Simulation summary

Crystal	Symmetry	Case	Theory	Remark	Cell volume per atom [A^3/atom]	measured
MgCo3O4	Amm2	-	PET-OMat-S (machine-learned potential)	not the ground state	13	-
As1 Cd3 P1	No. 67	-	DFT-PBE	-	26	-
sodium niobate (NaNbO3)	No. 161	-	DFT (LDA)	-	12	volume 11.93 Å³/atom (84 K, diffraction)
WGe2	I4/mmm	+0.5% biaxial strain in the (100) plane	CHGNet 0.3.0 (machine-learned potential)	-	16	-
Pt1 Se3 Te1 Zn3	No. 123	-	DFT-PBEsol	-	19	-
Co3In2S2	R-3m	-	DFT-PBEsol	-	15	volume 15.93 Å³/atom (diffraction)
CaF2-type nickel disilicide	-	uniaxial [111] strain of +1%	PET-OMAD-S (machine-learned potential)	-	13	unstrained NiSi2 (Fm-3m): volume 13.17 Å³/atom (diffraction)
CoFe	Cmmm	-	EAM (force field)	-	11	CoFe (Pm-3m): volume 11.66 Å³/atom (diffraction)
Mg2 O3 Zn1	No. 164	uniaxial [0001] strain of +1.6%	AM05+U	-	9	-
Cd1 H6 Zr1	No. 166	-	PET-OMAD-S (machine-learned potential)	-	7	-
NiPS3	C2/m	-	rev-vdW-DF2	-	18	-
Al2 Ba1 Hf1 O6	No. 123	-	DFT-PBE	-	11	-
Co1 Hf1 Ni1 Si2	No. 119	uniaxial [001] strain of -1.5%	MACE-MPA-0 (machine-learned potential)	-	14	-
Ga1 In3 Sb4	No. 8	-	DFT-PBE	-	35	-
Ba2CuS3	P-6	-	DFT-PBEsol	-	34	-
Ag1 C2 Sc1	No. 129	under an applied pressure of 6 GPa	DFT-PBE	-	12	-
N3 Ru2 Zr1	No. 139	-	MACE-MPA-0 (machine-learned potential)	-	11	-
beta-silicon nitride	No. 176	(0001)-plane biaxial strain: -2.4%	MACE-MPA-0 (machine-learned potential)	-	10	unstrained Si3N4 (P63/m): volume 10.39 Å³/atom (200 K, diffraction)
MoW3S8	Imm2	-0.8% biaxial strain in the (001) plane	GFN1-xTB (tight binding)	-	17	-
Ba2 O6 Sn1 Zr1	No. 123	-	DFT-r2SCAN	-	14	-
TiSi2O6	C222	-	DFT-PBE	-	16	-
Al4P3As	Amm2	-	DFT-PBEsol	-	21	-
Cu2 O1 Se1	No. 166	-	DFT-PBE	-	13	-
CdHgSe2	P-4m2	at 2 GPa	SevenNet-0 (machine-learned potential)	-	29	-